Computed values

| formula | symmetry | system | theory | remark | ω_max(Γ) [cm-1] | measured |
|---|---|---|---|---|---|---|
| rhombohedral Mn3HgS2Se2 | R3m | - | SevenNet-0 (machine-learned potential) | without LO-TO splitting | 275 | - |
| rhombohedral B4P3As | R3m | - | r2SCAN | without LO-TO splitting | 807 | - |
| triclinic C14H10Bi4 | P-1 | - | rVV10 | without LO-TO splitting | 3099 | - |
| RbTaBr3 | P63/mmc | - | PET-OMat-S (machine-learned potential) | without LO-TO splitting | 189 | - |
| TlRbLi2Te2 | P4mm | - | PBEsol | without LO-TO splitting | 323 | - |
| orthorhombic SrLaCd2Si2 | Pmma | - | SevenNet-l3i5 (machine-learned potential) | without LO-TO splitting | 263 | - |
| tetragonal Fe6Co3PdNi2 | P4/mmm | - | SevenNet-0 (machine-learned potential) | without LO-TO splitting | 270 | - |
| ScCuAlSn | Pmmm | - | SevenNet-l3i5 (machine-learned potential) | without LO-TO splitting | 253 | - |
| Nb3Ru4Cu | I4/mmm | - | PBEsol | without LO-TO splitting | 267 | - |
| monoclinic Sn6In6P2N | C2/m | - | PET-OMat-S (machine-learned potential) | without LO-TO splitting | 240 | - |
| CaY3In8 | R3m | - | PET-OMAD-S (machine-learned potential) | without LO-TO splitting | 215 | - |
| C14H16Ag2N6O8 | P-1 | at 2 GPa | rVV10 | without LO-TO splitting | 3157 | - |
| tetragonal HfPd5Al4 | P4/mmm | - | PET-OMat-S (machine-learned potential) | without LO-TO splitting | 298 | - |
| monoclinic ordered Hf0.5Ti0.5RuN | Pm | - | SevenNet-l3i5 (machine-learned potential) | without LO-TO splitting | 518 | - |
| orthorhombic CoNi5 | Amm2 | - | PET-OMat-S (machine-learned potential) | without LO-TO splitting | 292 | - |
| trigonal CsLiZrF6 | P312 | - | PET-MAD-S 1.6 (machine-learned potential) | without LO-TO splitting | 570 | - |
| Mg4PtCu3 | P4/mmm | - | SevenNet-0 (machine-learned potential) | without LO-TO splitting | 283 | - |
| rhombohedral ZnH12TeO9 | R3 | - | PBEsol | without LO-TO splitting | 3095 | - |
| SnPb3Se2Te2 | Cmmm | - | GFN1-xTB (tight binding) | without LO-TO splitting | 177 | - |
| monoclinic FeBi2F8 | C2/m | - | PBEsol | without LO-TO splitting | 494 | - |
| tetragonal ordered Rb0.5K0.5Br0.5I0.5 | P4/mmm | - | LDA | without LO-TO splitting | 130 | - |
| orthorhombic YZn4In | Cmmm | - | PET-OMat-S (machine-learned potential) | without LO-TO splitting | 230 | - |
| LaPd2Al2 | P4/nmm | +0.5% biaxial strain in the (001) plane | PET-OMAD-S (machine-learned potential) | without LO-TO splitting | 294 | - |
| orthorhombic nickel titanate | Pnma | - | rigid-ion Morse (force field) | without LO-TO splitting | 826 | NiTiO3 (R-3): highest zone-centre phonon 705 cm⁻¹ (powder, Raman spectroscopy) |
| Al6N2P3As | Cm | - | PET-OMat-S (machine-learned potential) | without LO-TO splitting | 571 | - |
| hexagonal UReB3 | P63/mmc | +1.6% strain applied along the [11-20] axis | PBEsol | without LO-TO splitting | 948 | - |
| tetragonal Co2PdNi9 | P4/mmm | - | SevenNet-0 (machine-learned potential) | without LO-TO splitting | 287 | - |
| tetragonal MoPt7 | I4/mmm | - | MACE-MPA-0 (machine-learned potential) | without LO-TO splitting | 176 | - |
| hexagonal TaW4TiN6 | P-6m2 | - | MACE-MPA-0 (machine-learned potential) | without LO-TO splitting | 514 | - |
| Li2Ti3TaO8 | P4332 | - | PET-OMat-S (machine-learned potential) | without LO-TO splitting | 601 | - |
| monoclinic ordered ScInSe0.5S2.5 | Cm | - | PET-OMat-S+D3(BJ) (machine-learned potential) | without LO-TO splitting | 374 | - |
| tetragonal KCu4As3 | P4/mmm | - | PET-OMat-S (machine-learned potential) | without LO-TO splitting | 208 | - |